According to HSE, zinc-blende cadmium telluride has a bulk modulus of 39 GPa. Experiment gives it a bulk modulus of 42.4 GPa.
At the PBE0 level, BaEr2ZnO5 (Pnma) (remark: 4f levels left out) shows a calculated Eg^dir of 5.45 eV.
According to r2SCAN0, Cd4I3P2 (Pbca, orthorhombic) (after r2SCAN+rVV10 structural relaxation) has a calculated Eg^dir of 3.32 eV.
According to r2SCAN+rVV10, gray As (R-3m) has a calculated energy gap of 0.00 eV. In experiments on As (amorphous), the band gap is 1.18 eV (300 K).
At the revTPSS level, B2 iron monoaluminide (remark: in its own antiferromagnetic order) shows a magnetic moment of 0.00 μB per atom.
At the revTPSS level, delafossite CoPdO2 (R-3m) shows an isotropic modulus of rigidity of 84.9 GPa, an aggregate Young's modulus of 226 GPa, a polycrystalline Poisson's ratio ν of 0.333, an elastic modulus C11 of 329 GPa, an elastic modulus C12 of 132 GPa and an elastic modulus C13 of 151 GPa.
According to revPBE+D3, niobium pentabromide (P-1, triclinic) has an E_form of -0.81 eV/atom. In the lab, NbBr5 (phase not stated) shows a formation enthalpy of -556.05 kJ/mol (single crystal, 298 K, direct bromination calorimetry).
At the revTPSS level, Heusler Co2GeMn shows a site-resolved spin magnetic moment of Co of 1.04 Bohr magnetons and a site-resolved spin magnetic moment of Mn of 2.94 Bohr magnetons. Experimentally, Co2GeMn (Fm-3m) has an ordered moment of 0.75 μB (for Co, spin moment, neutron scattering) and an ordered moment of 3.25 μB (for Mn, XMCD).
According to RPBE, lithium copper vanadate (Imma, orthorhombic) (remark: it relaxed far from the starting structure) has a calculated Eg^dir of 0.74 eV. Measurements on it find an optical gap of 2.15 eV (single crystal, along b, ellipsometry on cooling).
According to r²SCAN, rubidium iron molybdate (P-3m1, trigonal) (remark: without LO-TO splitting) has a highest phonon wavenumber at q = 0 (without LO–TO splitting) of 974 cm-1.
According to SCAN, tetragonal scheelite BiVO4 (I41/a) has a lattice constant a of 5.115 angstrom and a lattice parameter c of 11.612 angstrom. Experimentally, it has a = 5.147, c = 11.722 Å (tetragonal scheelite type).
At the r2SCAN+rVV10 with independent particles and HSE06's gap level, greenockite (cadmium sulfide) (after r2SCAN+rVV10 structural relaxation) shows an electronic contribution to the dielectric constant of 5.21. When CdS (P63mc) is measured, the electronic permittivity is 5.32.
At the revPBE+D3 level, rock-salt NaF (Fm-3m) shows a lattice constant a of 4.658 angstrom. Experimentally, NaF (Fm-3m) has a = 4.62 Å (298 K, x-ray diffraction).
According to r2SCAN+D3, Y3Sc2Al3O12 (Ia-3d) has an E_form of -3.75 eV/atom.
According to MS2, Li2O6TeW (P21/c, monoclinic) has a calculated Eg^dir of 3.72 eV.
According to r2SCAN+D3, IrGe (Pnma) has an atomic volume of 15.4 A^3/atom. Experimentally, it has a volume of 15.37 Å³/atom (diffraction).
According to revTPSS, MnP-type nickel monosilicide (Pnma, orthorhombic) has an E_form of -0.58 eV/atom. In the lab, it shows a formation enthalpy of -20.6 kcal/mol (298 K).
According to BLYP, Mn3O8Ta2 (I41/a, tetragonal) (remark: in its own antiferromagnetic order) has a magnetic moment of 0.00 μB per atom.
According to r²SCAN, scandium chloride (R-3, rhombohedral) has a calculated Eg^dir of 4.35 eV.
At the r2SCAN+rVV10 level, silver tungstate (Pnn2, orthorhombic) shows a calculated energy gap of 1.57 eV. In experiments on it, the optical gap is 3.22 eV (at an unstated temperature, on a commercial sample).
At the r2SCAN+D4 level, rock-salt lithium chloride shows a highest zone-center phonon frequency with LO-TO splitting of 405 cm-1 and a zone-center LO phonon frequency of 405 cm-1. In experiments on it, the zone-centre LO phonon is 398 cm⁻¹ (NaCl type, infrared reflectivity oscillator fit).
At the HSE level, rock-salt ytterbium monosulfide (Fm-3m, cubic) shows a calculated energy gap of 1.04 eV. Experiment gives YbS (Fm-3m) a band gap of 1.3 eV.
According to BLYP, Sn3Zr5 (P63/mcm, hexagonal) has an atomic volume of 23.9 A^3/atom.
According to LC-ωPBE, sellaite (magnesium fluoride) (single point on the r2SCAN geometry) has a calculated energy gap of 15.30 eV. Experiment gives it a band gap of 12.2 eV.